Computed values

At the PBEsol level, a neutral Si vacancy (next to 3 Mo, 5 Si and 2 Ta) in Ta2MoGe2Si4 [C2] (27-atom cell) shows an average DOS within approximately ±0.4 eV of the Fermi level of 0.347 states/eV per atom.
At the rev-vdW-DF2 level, a sheet of Mo2STe3 [Pmn21] (1 layer) shows a calculated energy band gap of 1.09 eV.
According to vdW-DF-cx, a neutral Cu vacancy in Rh<sub>3</sub>CuAl<sub>2</sub> [P4/mmm] (pure-element reservoirs, 24-atom supercell) (remark: doubtful: it includes the strain energy of another functional's geometry) has an E<sub>form</sub> of 1.75 eV.
At the PET-OMat-S (machine-learned potential) level, the (11-20) surface of Pb<sub>5</sub>STe<sub>4</sub> [R-3m] (d<sub>slab</sub> = 9.0 Å) shows a surface energy of 0.19 J/m².
According to HSE06, the (0 1 0) surface of Ru<sub>2</sub>Co<sub>3</sub>Ni<sub>2</sub> [Cm] (d<sub>slab</sub> = 8.9 Å) (remark: doubtful) has a work function Φ of 4.40 eV.
At the r2SCAN50 level, a neutral Cu vacancy in Gd<sub>3</sub>Cu<sub>3</sub>Sb<sub>4</sub> [I-43d] (calculated in a cell of 40 atoms) (remark: doubtful: the k-mesh, or the interpolation on it, may be too coarse) shows a net spin magnetic moment per cell of 85 μ_B.
According to r2SCAN, a Ga-on-B substitution in Mg<sub>2</sub>B [P-3m1] (1 out of 18) has a unit-cell parameter a of 3.189 Å, a c-axis lattice parameter of 11.07 Å, an average of the 3 shortest interatomic distances from the doping site of 2.032 Å and a ΔV<sub>atom</sub>/V<sub>atom</sub> of 2.776 %.
At the HSE12 level, the (11-20) surface of PtPd [P-6m2] (d<sub>slab</sub> = 9.5 Å) shows a work function Φ of 5.28 eV.
At the r2SCAN level, a neutral H interstitial in Be12W [I4/mmm] (52-atom cell) shows a maximum host-atom displacement Δr<sub>max</sub> of 0.081 Å.
At the r2SCAN level, a neutral Co antisite on the Mn site (next to 8 Mn) in Mn<sub>4</sub>Co<sub>3</sub> [R-3] (calculated in a cell of 28 atoms) shows an average DOS within approximately ±0.4 eV of the Fermi level of 0.805 states/eV per atom, a spin polarisation near the Fermi level of 59.69 %, a net spin magnetic moment per cell of 60.87 μ_B and a highest spin magnetic moment among all atomic sites of 3.641 μ_B.
At the r2SCAN level, a Ni-on-Co substitution in ScCo<sub>2</sub>ZnGe<sub>2</sub> [P-3m1] (1 out of 12) shows a unit-cell parameter a of 3.973 Å, a c-axis lattice parameter of 6.285 Å, an average of the 7 shortest interatomic distances from the doping site of 2.441 Å and a ΔV<sub>atom</sub>/V<sub>atom</sub> of 0.212 %.
At the AM05 level, a Lu-on-Ba substitution in NiAs-type barium monoxide (1 out of 18) (remark: doubtful) shows a net spin magnetic moment per cell of 0.002 μ_B and a highest spin magnetic moment among all atomic sites of 0.000 μ_B.
According to PBEsol, Cs<sub>3</sub>Bi<sub>3</sub>S<sub>3</sub>Te<sub>2</sub>Se [Cm] (remark: doubtful) has a static relative permittivity of 33.2.
At the r2SCAN+SOC level, an In-on-Ir substitution in L12 TaIr<sub>3</sub> (1 out of 24) shows an average DOS within approximately ±0.4 eV of the Fermi level of 0.365 states/eV per atom.
According to M08-HX, hafnium germanate [P2<sub>1</sub>2<sub>1</sub>2] has a calculated largest eigenvalue gap in the neighborhood of the Fermi level of 8.734 eV and a calculated HOMO-LUMO energy gap ΔE<sub>HL</sub> of 8.734 eV.
At the TM level, Mn<sub>2</sub>IrPtSn<sub>2</sub> [P-4m2] shows an average DOS within approximately ±0.4 eV of the Fermi level of 0.712 states/eV per atom, a spin polarisation near the Fermi level of -23.11 % and a highest spin magnetic moment among all atomic sites of 3.670 μ_B. In the lab, MnPt0.5Ir0.5Sn (alloy, cubic half-Heusler, F-43m) shows an ordered moment of 3.17 μB (for Mn, 2 K, powder neutron diffraction).